DFT results

When TaNbAsP (Pc) (-0.8% biaxial strain in the (010) plane) is calculated with GGA-PBE, the atomic volume is 16.6 Å^3/atom.

We ran GGA-PBEsol on Mg3HgSeSTe2 (P3m1) and found that its atomic volume is 29.0 Å^3/atom.

We ran LDA on Ga4Te2SeS (Pm) and found that its atomic volume is 25.8 Å^3/atom.

We ran GGA-PBEsol on SrBaOsO4 (I4mm) and found that its atomic volume is 14.2 Å^3/atom.

When Co2PSb (P-6m2) is calculated with LDA, the atomic volume is 13.8 Å^3/atom.

We ran WC on CaMnFeP2 (I-4m2) (biaxially strained by -2% in the (001) plane) and found that its atomic volume is 14.0 Å^3/atom.

When GaAlN2 (P3m1) is calculated with MACE-MPA-0 (machine-learned potential), the atomic volume is 11.2 Å^3/atom.

When GeSc4Te7 (P-3m1) is calculated with rev-vdW-DF2, the atomic volume is 29.2 Å^3/atom.

We ran GGA-PBEsol on ScInAlN3 (P3m1) and found that its atomic volume is 10.7 Å^3/atom.

When GeSb2Se4 (I-4m2) (at 6 GPa) is calculated with PET-OMat-S (machine-learned potential), the atomic volume is 24.2 Å^3/atom.

When InAl2Sb3 (P3m1) is calculated with r²SCAN, the atomic volume is 31.3 Å^3/atom.

When SnGeSi4N8 (Pm) (biaxially strained by +0.8% in the (001) plane) is calculated with GGA-PBE, the atomic volume is 12.0 Å^3/atom.

We ran rev-vdW-DF2 on Pb2Si3C3Sn2 (R3m) and found that its atomic volume is 19.1 Å^3/atom.

We ran PET-OMat-S (machine-learned potential) on PtPdNi2Si4 (Pm) (biaxially strained by +0.8% in the (001) plane) and found that its atomic volume is 13.8 Å^3/atom.

We ran PW91 on tetragonal WO3 (P4/nmm) (+1.5% uniaxial deformation along [001]) and found that its atomic volume is 14.5 Å^3/atom. Experiment gives unstrained WO3 (P4/nmm) a volume of 13.83 Å³/atom (diffraction).

When ReSSe (P63mc) (at 1 GPa) is calculated with r2SCAN+D3(BJ), the atomic volume is 18.3 Å^3/atom.